Computed values

r²SCAN gives MoWO6 in P3 (superlattice with a 2 + 2 repeat) a volume of 12.1 Å³ per atom.
r²SCAN predicts that Cu2SnSb in P-6m2 has a volume of 19.0 Å³ per atom.
MACE-MPA-0 (machine-learned potential) gives ZrTiNi2Pd2 in Cmm2 (superlattice with a 2 + 2 repeat) a volume of 15.3 Å³ per atom.
HSE06 predicts that Cs2MnCdBr6 in P-3m1 (1 + 1 superlattice) has a volume of 35.5 Å³ per atom.
HSE06 gives IrSnS in P21/c a volume of 18.6 Å³ per atom.
r²SCAN predicts that WC-type tantalum carbide has a volume of 11.5 Å³ per atom. As measured, TaC (Fm-3m) has a volume of 11.04 Å³/atom (diffraction).
r²SCAN predicts that Cu2AlGaTe4 in I-4 (superlattice with a 1 + 1 repeat) has a volume of 27.4 Å³ per atom.
PBEsol gives NbCoNi4 in F-43m a volume of 11.5 Å³ per atom.
r²SCAN predicts that MgYAu2Zn2 in P-3m1 has a volume of 18.9 Å³ per atom.
PET-OMat-S+D3(BJ) (machine-learned potential) gives Ca2MoSeO8 in P2/c (superlattice with a 2 + 2 repeat) a volume of 12.8 Å³ per atom.
PBEsol predicts that PdAu in Pm-3m (superlattice with a 1 + 1 repeat) has a volume of 16.0 Å³ per atom.
r²SCAN predicts that SnPbBiSbO4Cl2 in Amm2 (superlattice with a 1 + 1 repeat) has a volume of 19.2 Å³ per atom.
r²SCAN gives AlVO4 (aluminum vanadate) in Fd-3m a volume of 10.9 Å³ per atom.
vdW-DF gives BaSi2 (barium disilicide) in P6/mmm a volume of 27.1 Å³ per atom. Experiment gives it a volume of 26.87 Å³/atom (diffraction).
PBEsol predicts that Zr2CuAsP in P3m1 (2 + 2 superlattice) has a volume of 16.8 Å³ per atom.
PBEsol predicts that Cd2TeSSe4 in C2/m (2 + 2 superlattice) has a volume of 23.9 Å³ per atom.